First-principles data

Formula  Space group  Case  Theory  Calculated band gap [eV]  experiment
rock-salt HfN  Fm-3m  -2.4% biaxial strain in the (001) plane, other dimensions held  PBE  0.0  unstrained HfN (Fm-3m): band gap = 0 eV (a metal, no gap)